{"formula": "K₂NiGeO₄", "sg": "#7", "xc": "PBE+U", "average volume per atom [A^3/atom]": 16}
{"formula": "HfZr2CN2", "sg": "C2", "case": "C2 order with 50% unlike pairs", "xc": "PET-OMAD-S (machine-learned potential)", "energy per atom referenced to the Imm2 atomic arrangement [meV/atom]": -2.869}
{"formula": "NiAs-type PtSn", "sg": "P63/mmc", "case": "+1% uniaxial strain along [1-100]", "measured": "unstrained PtSn (NiAs type (B8), P63/mmc): a = 4.111, c = 5.439 Å (X-ray diffraction); unstrained PtSn (niggliite, nickeline group, P63/mmc): density = 13.18 g/cm³", "xc": "DFT (PBEsol)", "lattice constant a [Å]": 4.149, "lattice parameter c [Å]": 5.436, "crystal density [g/cm³]": 12.97, "mean nearest-neighbour (NN) spacing [Å]": 2.731, "shortest Sn nearest-neighbour distance [Å]": 2.744, "d_max from Sn to its first coordination shell [Å]": 2.746}
{"formula": "Ti₃WCo₈", "sg": "#160", "xc": "SevenNet-l3i5 (machine-learned potential)", "formation energy from the elements [eV/atom]": -0.3}
{"formula": "TiNbN₂", "sg": "#123", "case": "under uniaxial strain of -0.5% in the [001] direction", "xc": "DFT (LDA)", "DOS near E_F (about ±0.2 eV) [states/eV per atom]": 0.421, "mean carrier speed at the Fermi energy [10⁵ m/s]": 8.525, "energy difference ΔE with respect to the unstrained lattice [meV/atom]": 0.641, "stress along the uniaxial loading direction (positive for tension) [GPa]": -3.722}
{"formula": "tungsten disulphide", "sg": "#194", "case": "ε_biax = -1% in the (0001) plane", "xc": "PET-OMat-S+D3(BJ) (machine-learned potential)", "min. optical phonon freq. at Γ (imag. as negative) [cm^-1]": 22.65}
{"formula": "NaAsF4", "sg": "Cmcm", "xc": "DFT (PBEsol)", "remark": "doubtful", "hole conductivity effective mass (directional harmonic mean) [mₑ]": 4.606}
{"formula": "NbTiS₄", "sg": "#31", "xc": "MACE-MPA-0 (machine-learned potential)", "remark": "doubtful: it relaxed to a cell whose proportions differ from the given one's by over 8%; without LO-TO splitting", "highest phonon wavenumber at q = 0 (without LO–TO splitting) [cm^-1]": 362}
{"formula": "Sb2Se3", "case": "sheet", "xc": "DFT (r2SCAN)", "average electron effective mass [mₑ]": 0.14}
{"formula": "GaZnInO₄", "sg": "#160", "case": "at 7.5 GPa", "xc": "DFT (PBEsol)", "average volume per atom [A^3/atom]": 11}
{"formula": "Pt₃NiAl₄", "sg": "#146", "case": "+2% [11̄00] uniaxial strain, lateral dimensions fixed", "xc": "DFT (PBEsol)", "energy difference ΔE with respect to the unstrained lattice [meV/atom]": 4.957, "stress along the uniaxial loading direction (positive for tension) [GPa]": 5.634}
{"formula": "Pb₂HfSnO₆", "sg": "#25", "xc": "MACE-MPA-0 (machine-learned potential)", "min. optical phonon freq. at Γ (imag. as negative) [cm^-1]": -62.05}
{"formula": "La₅Sb₃", "sg": "#193", "measured": "formation enthalpy = -853.7 kJ/mol (300 K, direct-reaction isoperibol calorimetry)", "xc": "DFT (PBE)", "formation energy from the elements [eV/atom]": -1.0}
{"formula": "Ge2SiN4", "sg": "Cc", "xc": "MACE-MPA-0 (machine-learned potential)", "average volume per atom [A^3/atom]": 11}
{"formula": "cubic perovskite lead metastannate", "case": "under uniaxial strain of -2% in the [001] direction", "measured": "unstrained PbSnO3 (Fd-3m): band gap = 2.8 eV (powder, UV-vis diffuse reflectance)", "xc": "rSCAN", "computed smallest direct gap [eV]": 3.433}
{"formula": "GeBi2Te4", "sg": "R-3m", "case": "at 2 GPa", "measured": "GeBi2Te4 (R-3m) at ambient pressure: volume = 29.61 Å³/atom (diffraction)", "xc": "GFN1-xTB (tight binding)", "average volume per atom [A^3/atom]": 27}